Computed values

crystal & space group & case & experiment & functional & remark & result \\
\hline
BiSb₃Sn₂Te₈ & Cm, monoclinic & neutral Te vacancy (site 5 of 8), 42-atom cell, from the pure elements & - & HSE & doubtful: it includes the strain energy of another functional's geometry & defect formation enthalpy ΔH_f 1.63 eV \\
InS₃Si & P3̄1m, trigonal & free-standing 2D crystal, 3 layers & - & r2SCAN+D3(BJ) & - & cleaving energy 0.29 J/m^2 \\
tantalum nitride (Ta₄N₅) & I4/m, tetragonal & - & a = 6.835, c = 4.272 Å & r²SCAN & - & lattice constant a 6.866 angstrom; unit-cell edge length c 4.264 angstrom \\
HfZr₃Ti₄Al₆ intermetallic & Imm2, orthorhombic & - & - & r²SCAN & - & atomic volume 17.8 Å³ per atom \\
CaGe₂O₅ & P1̄, triclinic & substitutional Rh on the Ge site (site 1 of 3), 1 in 8 & - & PET-OMat-S (machine-learned potential) & - & substitution energy 3.09 eV \\
VCr3Al5 & Imm2 & - & - & LDA & doubtful: the cells may differ in a second way, such as a distortion that only some of them made, so their differences needn't come from the stated change & electronic DOS in a window of about ±0.4 eV centered on the Fermi energy 0.775 states/eV per atom \\
Ti₄V₂PdAu intermetallic & Pm, monoclinic & - & - & HSE12s & doubtful: it includes the strain energy of another functional's geometry & mixing energy relative to Ti₂VAu and Ti₂VPd in the Ama2 structure -1.778 meV per atom \\
PdRb₂SSe & Imm2, orthorhombic & (100) surface plane, 5.6 Å film & - & r2SCAN+rVV10 & - & surface formation energy 0.85 J/m^2 \\
strontium silver copper germanide (SrAgCuGe₂) & I4̄m2, tetragonal & substitutional Al on the Ge site, 25% Al & - & r²SCAN & - & lattice constant a 4.413 angstrom; unit-cell edge length c 10.36 angstrom; average distance from the impurity site to the 5 nearest atoms 2.568 angstrom; change in cell volume per atom 0.736 % \\
HfSSe₉Sn₄ & Cm, monoclinic & free-standing 2D crystal, 2 layers & - & r2SCAN+D3(BJ) & doubtful & electron affinity 5.53 eV \\
Mn5Si3-type Si₃Zr₅ & - & substitutional Cu on the Si site, 1 in 12 & - & LDA & doubtful: it includes the strain energy of another functional's geometry & substitution energy 2.38 eV \\
La2CoPt3Ge4 & C222 & - & - & r²SCAN & - & electronic DOS in a window of about ±0.4 eV centered on the Fermi energy 0.482 states/eV per atom; spin polarization near E_F -4.09 %; largest atomic spin magnetic moment 1.515 μ_B \\
As₃PSc₈Se₄ & R3̄m, rhombohedral & substitutional Cl on the Se site (site 1 of 2), 1 in 8 & - & r²SCAN & - & lattice constant a 7.694 angstrom; unit-cell edge length c 19.04 angstrom; average distance from the impurity site to the 6 nearest atoms 2.936 angstrom; change in cell volume per atom 0.209 % \\
VIr₅ intermetallic & Cmmm, orthorhombic & (100) surface plane, 3.8 Å film & - & r²SCAN & - & mean NN distance 2.496 angstrom; vertical distance between the film's topmost and bottommost nuclei 1.844 angstrom; shortest interatomic distance 2.446 angstrom \\
BaNiO₈Se₂ & R3̄, rhombohedral & neutral O vacancy (3-fold site), 36-atom cell & - & r²SCAN & - & total spin magnetic moment of the cell 6 μ_B; largest atomic spin magnetic moment 1.704 μ_B \\
Ba₂IrPdIn₄ intermetallic & Amm2, orthorhombic & (010) surface plane, 9.0 Å film & - & HSE & doubtful: it includes the strain energy of another functional's geometry & surface formation energy 0.83 J/m^2 \\
barium gold germanide (Ba₃Au₂Ge₄) & C2/m, monoclinic & - & - & GGA-PBEsol & - & B_0 53 GPa \\
titanium iridium boride (Ti₂Ir₆B) & Fm3̄m, cubic & substitutional Nb on the Ti site, 1 in 8 & - & optB88-vdW & - & electronic DOS in a window of about ±0.4 eV centered on the Fermi energy 0.437 states/eV per atom \\
CuAlGe & F-43m & neutral Cu-on-Ge antisite, 24-atom cell & - & rSCAN & - & electronic DOS in a window of about ±0.4 eV centered on the Fermi energy 0.266 states/eV per atom \\
Ca2Pd6Sb & C2/m & (100) surface, 14.2 Å film & - & r²SCAN & - & work function 3.86 eV \\
copper aluminate & Fddd, orthorhombic & - & - & PBEsol+DMFT & - & maximum PM-phase persistent d-shell moment 0.946 μ_B; largest instantaneous d-shell moment m_inst 0.975 μ_B \\
Pt₂NiAl₄ intermetallic & R3̄m, rhombohedral & (101̄0) surface plane, 6.0 Å film & - & HISS & - & electronic DOS in a window of about ±0.2 eV centered on the Fermi energy 0.280 states/eV per atom \\
rubidium calcium chloride & P4/mbm, tetragonal & (101) surface plane, 6.5 Å film & - & HSE & - & mean NN distance 2.804 angstrom; vertical distance between the film's topmost and bottommost nuclei 6.027 angstrom; shortest interatomic distance 2.628 angstrom \\
TaIrCu₄ intermetallic & F4̄3m, cubic & substitutional Zn on the Cu site, 1 in 16 & - & r²SCAN & - & lattice constant a 6.723 angstrom; average distance from the impurity site to the 6 nearest atoms 2.382 angstrom; change in cell volume per atom 0.521 % \\
Bi₂O₂Sr₂Te₃ & C2/m, monoclinic & - & - & MACE-MPA-0 (machine-learned potential) & without LO-TO splitting & maximum zone-center phonon frequency (no LO-TO splitting) 520 cm^-1 \\
As₄BGa₇Sb₄ & P1, triclinic & substitutional Ge on the As site (site 1 of 4), 1 in 8 & - & HSE & - & calculated largest energy gap near the Fermi level 0.343 eV; calculated E_LUMO − E_HOMO 0.000 eV \\
Al₅As₂InSb₄ & P3m1, trigonal & substitutional Se on the Sb site (site 3 of 4), 1 in 12 & - & r2SCAN-L & - & calculated largest energy gap near the Fermi level 0.278 eV; calculated E_LUMO − E_HOMO 0.000 eV \\
platinum palladium antimonide (Pt₄Pd₃Sb) & I4/mmm, tetragonal & - & - & HSE & - & electronic DOS in a window of about ±0.2 eV centered on the Fermi energy 0.737 states/eV per atom \\
Ca4Cu3Al & Pmm2 & neutral Ca vacancy (next to 7 Cu), 32-atom cell, from the pure elements & - & r2SCAN+D3(BJ)-ATM & - & defect formation enthalpy ΔH_f 2.06 eV \\
copper zinc tin sulfide & Pmc2₁, orthorhombic & - & - & HSE & - & calculated band gap 0.82 eV \\
Co₈Al intermetallic & I4/mmm, tetragonal & (110) surface plane, 10.5 Å film & - & PBEsol+DMFT & - & maximum PM-phase persistent d-shell moment 1.475 μ_B; largest instantaneous d-shell moment m_inst 1.800 μ_B; QP mass enhancement 3.697 \\
Rb2YScS4 & P-3m1 & (11-20) surface, 7.8 Å film & - & LDA & - & electron affinity 2.44 eV \\